Crystal	Space group	Method	Bulk modulus [GPa]	Modulus of rigidity [GPa]	Modulus of elasticity [GPa]	measured
tetragonal LuAsO4	I4_1/a, No. 88	r2SCAN+rVV10	176	87	224	-
tetragonal MgAu2Sn3	P-4m2, No. 115	r2SCAN	76	18	50	-
orthorhombic TiPt	Pnma, No. 62	r2SCAN	187	60	163	-
zinc blende LiBr	-	r2SCAN	21	7	20	LiBr (Fm-3m): bulk modulus 23.52 GPa (298 K, isothermal); LiBr (NaCl structure, Fm-3m): Young's modulus 37.67 GPa (polycrystal, 298 K, Voigt-Reuss-Hill average of single-crystal constants, from single-crystal elastic constants); LiBr (rock salt, Fm-3m): shear modulus 15.06 GPa (295 K, Hill average of single-crystal elastic constants, ultrasonic pulse)
β-BaZn2As2	I4/mmm	r2SCAN	55	28	71	-
tetragonal Ti4NiBe	P4/mmm, No. 123	r2SCAN+rVV10	137	66	170	-
rhombohedral Mg2NiRu3Sn2	R3m, No. 160	r2SCAN	163	90	227	-
bromellite (BeO)	-	r2SCAN	225	167	402	bulk modulus 224.4 GPa (ground-state structure, not zinc-blende), shear modulus 159.2 GPa, Young's modulus 310 GPa (wurtzite, ceramic, 298 K)
La4Cu2O4Se3	I4/mmm	r2SCAN+rVV10	83	32	86	-
orthorhombic K2CuF4	Cmce, No. 64	r2SCAN+rVV10	47	21	55	K2CuF4 (tetragonal): bulk modulus 37.63 GPa (298 K, adiabatic, Hill average of measured single-crystal constants, Brillouin scattering), shear modulus 20.28 GPa (298 K, Hill average of measured single-crystal constants, Brillouin scattering)
tetragonal Gd2Cu4GeSi3	P4mm, No. 99	r2SCAN+rVV10	123	78	193	-
monoclinic Cr2TaWO8	P2, No. 3	r2SCAN	214	97	254	-
triclinic CoMnF8	P-1, No. 2	r2SCAN+U	27	16	41	-
K2SiAs2	Ibam	r2SCAN+rVV10	26	12	31	-
wurtzite CdSe	-	r2SCAN+rVV10	54	14	39	bulk modulus 53.4 GPa, shear modulus 15.3 GPa, Young's modulus 50 GPa
cubic ZrPtSn	F-43m, No. 216	r2SCAN	146	70	182	-